orthorhombic CdHgZnSe$_{3}$ in Imm2, neutral Zn monovacancy, 30-atom simulation cell, with respect to the elemental phases
functional: PET-OMat-S+D3(BJ) (machine-learned potential)
defect formation energy: 2.85 eV

trigonal Ga$_{3}$AlP$_{2}$As$_{2}$ in P3m1, neutral Al interstitial, 32-atom simulation cell, with respect to the elemental phases
functional: PBE+D3
remark: doubtful: it includes the strain energy of another functional's geometry
defect formation energy: 2.46 eV

monoclinic BiSbO4 in C2/c, neutral Bi-on-Sb antisite, 36-atom cell, from the pure elements
functional: PET-OMat-S (machine-learned potential)
defect formation energy: 2.39 eV

cubic YB$_{6}$ in Pm$\bar{3}$m, neutral B monovacancy, 28-atom host supercell, Y-rich regime
functional: SevenNet-0 (machine-learned potential)
defect formation energy: 0.53 eV

orthorhombic ordered Hf$_{0.5}$Ti$_{0.5}$O$_{2}$ in P2$_{1}$2$_{1}$2, neutral O monovacancy (next to 1 Hf and 2 Ti), 24-atom simulation cell, with respect to the elemental phases
functional: DFT (PBEsol)
defect formation energy: 6.06 eV

trigonal Ga$_{2}$AlAs$_{3}$ in P3m1, neutral Li interstitial defect, 36-atom simulation cell, with respect to the elemental phases
functional: PET-MAD-S 1.6 (machine-learned potential)
defect formation energy: -0.46 eV

monoclinic TiW in P2$_{1}$/m, neutral W monovacancy, 32-atom host supercell, Ti-rich regime
functional: DFT (PBEsol)
defect formation energy: 3.10 eV

orthorhombic TiO$_{2}$ in C222$_{1}$, neutral Ti monovacancy, 36-atom host supercell, O-rich regime
functional: DFT (PBEsol)
remark: doubtful: it includes the strain energy of another functional's geometry
defect formation energy: 5.93 eV

trigonal WMoS$_{2}$Te$_{2}$ in P3m1, neutral Mo-on-W antisite, 24-atom simulation cell, with respect to the elemental phases
functional: r2SCAN meta-GGA
remark: doubtful: it includes the strain energy of another functional's geometry
defect formation energy: -0.52 eV

fcc Pd, neutral monovacancy, 27-atom simulation cell, with respect to the elemental phases
functional: GFN1-xTB (tight binding)
defect formation energy: 0.85 eV
expt.: Pd (Fm-3m): vacancy formation energy = 1.85 eV (by positron annihilation)

Ga3AlN4 in P3m1, neutral Ga vacancy (site 2 of 3), 32-atom cell, from the pure elements
functional: WC
remark: doubtful: it includes the strain energy of another functional's geometry
defect formation energy: 7.48 eV

monoclinic Sb$_{6}$Se$_{2}$Te$_{7}$ in C2/m, neutral Sb interstitial, 30-atom simulation cell, with respect to the elemental phases
functional: DFT-LDA
defect formation energy: 1.78 eV

monoclinic ScBAs$_{2}$ in Cm, neutral As monovacancy (site 3 of 6), 36-atom simulation cell, with respect to the elemental phases
functional: DFT (PBE)
defect formation energy: 3.42 eV

trigonal Pd$_{6}$GeSi$_{2}$ in P3, neutral Si-on-Pd antisite (11-fold site), 27-atom simulation cell, with respect to the elemental phases
functional: DFT (PBE)
defect formation energy: 1.94 eV

Ge2SeTe in Cm, neutral Te-on-Se antisite (site 2 of 3), 36-atom cell, from the pure elements
functional: rSCAN
remark: doubtful: it includes the strain energy of another functional's geometry
defect formation energy: 0.33 eV

orthorhombic VTi$_{3}$Si$_{4}$ in Pmmm, neutral vanadium-on-Si antisite (site 1 of 2), 32-atom simulation cell, with respect to the elemental phases
functional: PET-OMat-S (machine-learned potential)
defect formation energy: 0.39 eV

Y2O3 in R-3c, neutral O vacancy, 30-atom cell, Y-rich
functional: MACE-MPA-0 (machine-learned potential)
defect formation energy: 0.51 eV

tetragonal TiIr$_{2}$Al in P4/mmm, neutral Ir monovacancy, 32-atom simulation cell, with respect to the elemental phases
functional: r2SCAN meta-GGA
defect formation energy: 2.07 eV

spinel Co$_{3}$O$_{4}$, neutral Co monovacancy (6-fold site), 28-atom host supercell, Co-rich regime
functional: DFT (PBE)
remark: doubtful
defect formation energy: 2.27 eV

orthorhombic HfZrTi$_{2}$O$_{8}$ in Pmm2, neutral O interstitial, 48-atom simulation cell, with respect to the elemental phases
functional: DFT (PBEsol)
remark: doubtful: the cells may differ in a second way, such as a distortion that only some of them made, so their differences needn't come from the stated change
defect formation energy: 0.45 eV

orthorhombic BiSeBr in Pnma, neutral Bi monovacancy, 24-atom simulation cell, with respect to the elemental phases
functional: PBE+D3(BJ)
defect formation energy: 2.91 eV

CuGaSSe in I212121, neutral S vacancy, 32-atom cell, from the pure elements
functional: DFT (PBE)
defect formation energy: 2.43 eV

monoclinic TiNb$_{4}$CN$_{4}$ in C2/m, neutral C interstitial, 30-atom simulation cell, with respect to the elemental phases
functional: SCAN
remark: doubtful: it includes the strain energy of another functional's geometry
defect formation energy: 4.56 eV

tetragonal Fe in I4/mmm, neutral N interstitial defect, 32-atom simulation cell, with respect to the elemental phases
functional: PET-OMat-S (machine-learned potential)
remark: doubtful
defect formation energy: -0.15 eV